First-principles data

Y$_{2}$CuAgSe$_{4}$ (yttrium copper silver selenide) in Pm / MS2 / computed smallest direct gap 1.597 eV
baddeleyite-type titanium dioxide in P2$_{1}$/c / GLLB-SC / computed smallest direct gap 4.446 eV [lab value: TiO2 (anatase, I41/amd): smallest direct gap 3.98 eV (experiment quoted from earlier work)]
O$_{11}$Sb$_{4}$Ta$_{2}$ in P-1, biaxial ε$_{∥}$ = +3%, (001) plane / AM05 / computed smallest direct gap 2.699 eV
triclinic strontium magnesium molybdate / PBE0 / computed smallest direct gap 4.344 eV / optical transition energy (median) 10.21 eV [lab value: optical gap 2.7 eV (at room temperature, from the onset of optical absorption)]
chalcopyrite-type zinc tin antimonide, uniaxial strain ε = +1.5% along [100] / HSE06 / computed smallest direct gap 0.432 eV / energy difference ΔE with respect to the unstrained lattice 1.086 meV atom⁻¹ / uniaxial stress (tension positive) 0.747 GPa [lab value: unstrained ZnSnSb2 (I-42d): band gap 0.4 eV]
Li3SbO4 in I4/mmm / r2SCAN / computed smallest direct gap 3.029 eV
POBr3 in Pmn21 / MVS / computed smallest direct gap 4.404 eV
ISe$_{2}$ in C2/m / HSE06+D3(BJ) / computed smallest direct gap 1.439 eV
2H-tin disulfide / HSE06+D3 / computed smallest direct gap 2.831 eV / m$_{h}$* (harmonic average over directions) 0.548 m_0 [lab value: smallest direct gap 2.88 eV (optical measurement)]
CdPb$_{4}$Se$_{3}$Te$_{2}$ in Cm, constrained to the CdHg$_{4}$Se$_{3}$Te$_{2}$ lattice / HSE06 / computed smallest direct gap 1.382 eV
SnPtS3Se in Pm / PBE0 / computed smallest direct gap 2.687 eV / optical transition energy (median) 5.383 eV
Ge$_{6}$Se$_{5}$Te in C2/m, at 2 GPa / r2SCANh / computed smallest direct gap 0.262 eV
LiTaO$_{3}$ (lithium tantalate) in R-3c, shear strain of +6.75% between the [0001] and [1-100] directions / GW (G0W0@PBE) / computed smallest direct gap 4.561 eV [lab value: unstrained LiTaO3 (R3c): smallest direct gap 4.9 eV (298 K)]
ordered Zn$_{0.5}$Hg$_{0.5}$S in P3m1, at 2 GPa / r2SCAN / computed smallest direct gap 0.866 eV
ordered Cd$_{0.2}$Zn$_{0.8}$O in Immm, uniaxial strain ε = +1.5% along [010] / HSE06 / computed smallest direct gap 1.892 eV
argyrodite ClLi$_{6}$O$_{5}$P / HSE06 / computed smallest direct gap 7.324 eV
C$_{28}$H$_{32}$CdO$_{9}$ in C2, at 3 GPa / LDA / computed smallest direct gap 2.638 eV
C$_{6}$H$_{6}$In$_{2}$F$_{2}$O$_{4}$ in P-1 / DD-RSH-CAM / computed smallest direct gap 5.942 eV
C12H14N4O2 in P21/c, at 6 GPa / HLE16 / computed smallest direct gap 3.211 eV
C$_{11}$H$_{7}$N in P2$_{1}$ / r2SCAN50 / computed smallest direct gap 5.781 eV
Ba$_{3}$Y$_{2}$MoO$_{9}$ (barium yttrium molybdenum oxide) in P-3m1 / PBEsol / computed smallest direct gap 1.928 eV
BaCaY$_{4}$O$_{8}$ (barium calcium yttrium oxide) in F-43m / HSE06 / computed smallest direct gap 5.631 eV / Voigt–Reuss–Hill shear modulus 42.24 GPa / modulus of elasticity (Hill average) 112.9 GPa / C11 154.2 GPa / C12 95.86 GPa / C44 54.11 GPa
AgGaHg$_{2}$S$_{2}$Se$_{2}$ in Cm / HSE06 / computed smallest direct gap 0.680 eV
Bi$_{4}$Se$_{7}$Si in P-3m1, biaxial ε$_{∥}$ = -3%, (0001) plane / SCAN0 / computed smallest direct gap 1.568 eV
AuS$_{2}$Sb in Pnma / HSE06+D3 / computed smallest direct gap 1.418 eV / optical transition energy (median) 4.295 eV
C6H2Br2N2O in P212121 / GW (G0W0@PBEsol) / computed smallest direct gap 4.159 eV
Te in R-3, at 2 GPa / HSE06 / computed smallest direct gap 1.030 eV [lab value: Te (P3121) at ambient pressure: band gap 0.33 eV]
Au$_{3}$NO$_{3}$Se in R3c / PBEsol+D3(BJ) / computed smallest direct gap 0.406 eV
scheelite-type lutetium orthovanadate, uniaxial strain ε = +3% along [110] / DSH / computed smallest direct gap 5.067 eV / optical transition energy (median) 9.500 eV [lab value: unstrained LuVO4 (I41/amd): band gap 3.8 eV (single crystal)]
ZrSnPtS$_{6}$ (zirconium tin platinum sulfide) in P3m1 / ωB97X / computed smallest direct gap 6.552 eV
K2NiF4-type Ca2GeO4 in I4/mmm, +1% uniaxial strain along [110] / LC-ωPBE / computed smallest direct gap 11.21 eV
C$_{8}$H$_{24}$Al$_{2}$N$_{2}$ in P2$_{1}$/c / DD-RSH-CAM / computed smallest direct gap 9.156 eV